Computed values

At the SOGGA level, LiNbO₂ (lithium niobite) (#194) (+2% biaxial strain parallel to (10-10), zero out-of-plane strain) (remark: without LO-TO splitting) shows a maximum zone-center phonon frequency (no LO-TO splitting) of 687 cm^-1. According to HSE12, PbLaS₂Cl (#11) has a calculated E_gap of 2.66 eV. At the DFT (LDA) level, ZnMgO₂ (#123) shows a calculated smallest valence-to-conduction band gap at the same k-point of 2.877 eV. As measured, ZnMgO2 (alloy, P63mc) has a band gap of 4.5 eV (film). According to rev-vdW-DF2, CaSbS₂Br (#12) has a compression modulus of 33 GPa. According to TASK, zinc blende beryllium selenide has a calculated E_gap of 3.96 eV. When it is measured, the band gap is 4.3 eV (adamantine, 300 K). According to PET-OMat-S (machine-learned potential), BiYO₄ (#15) has a compression modulus of 121 GPa. At the r2SCAN+D3(BJ) level, MoSi2-type PdTi₂ (#139) (-4.5% biaxial strain parallel to (100), zero out-of-plane strain) shows an electronic density of states near the Fermi level (within about 0.2 eV) of 0.568 states/eV per atom, an average Fermi velocity of 4.471 10⁵ m/s, a strain energy per atom of 78.17 meV atom⁻¹ and an average in-plane normal stress (+ tensile, − compressive) of -19.68 GPa. At the MACE-MPA-0 (machine-learned potential) level, YPtAs (P63mc) shows a frequency of the lowest Γ-point optical mode (negative values denote imaginary frequencies) of 61.57 cm^-1. At the DFT-PBEsol level, BiLu₂PO₆ (#160) (remark: doubtful: two programs disagree under PBEsol) shows a calculated smallest valence-to-conduction band gap at the same k-point of 2.933 eV. At the r2SCAN+rVV10 level, PtCu₂Ni (#123) shows an electronic density of states near the Fermi level (within about 0.2 eV) of 1.072 states/eV per atom and an average Fermi velocity of 3.083 10⁵ m/s. At the DFT-PBEsol level, CuMgKS₂ (#13) shows a calculated smallest valence-to-conduction band gap at the same k-point of 2.436 eV. At the DFT (LDA) level, CdSr₂P₂ (#36) (remark: doubtful: it includes the strain energy of another functional's geometry) shows a heat of formation of -0.95 eV atom⁻¹. At the DFT-HSE06 level, HgCd₅STe₅ (#156) shows a calculated E_gap of 0.85 eV. According to GAM, V₂ScYO₈ (#82) has a heat of formation of -2.50 eV atom⁻¹. According to DFT-HSE06, Bi₂HgF₈ (#12) has a frequency of the lowest Γ-point optical mode (negative values denote imaginary frequencies) of 55.46 cm^-1. According to BEEF-vdW, Pt₅Se₆Te₄ (#156) (at 0.5 GPa) has an average volume per atom of 23.5 Å3/atom. At the DFT-PBEsol level, MgZn3Se2Te2 (Amm2) shows an electron effective mass m* of 0.10 mₑ. At the DFT (LDA) level, GaAuTe₂ (#122) (uniaxially strained by +3.6% along [110], zero transverse strain) shows a strain energy per atom of 10.65 meV atom⁻¹ and an axial stress under uniaxial loading (tensile positive) of 3.285 GPa. At the MACE-MPA-0 (machine-learned potential) level, IrKS₂ (#166) shows a heat of formation of -0.43 eV atom⁻¹. At the DFT-r2SCAN level, CsKBrI (R3m) (+1% uniaxial strain along [0001]) shows a strain energy per atom of 0.147 meV atom⁻¹ and an axial stress under uniaxial loading (tensile positive) of 0.103 GPa. At the DFT-HSE06 level, WTi (#139) shows an electronic density of states near the Fermi level (within about 0.2 eV) of 1.014 states/eV per atom. According to DFT-PBEsol, Bi₂RbTlS₄ (#5) (remark: without LO-TO splitting) has a maximum zone-center phonon frequency (no LO-TO splitting) of 271 cm^-1. According to rVV10, SnSe₂ (stannic selenide) (#166) (remark: without LO-TO splitting) has a maximum zone-center phonon frequency (no LO-TO splitting) of 223 cm^-1. According to DFT-PBEsol, CdCu₂SiS₄ (#121) has a heat of formation of -0.55 eV atom⁻¹.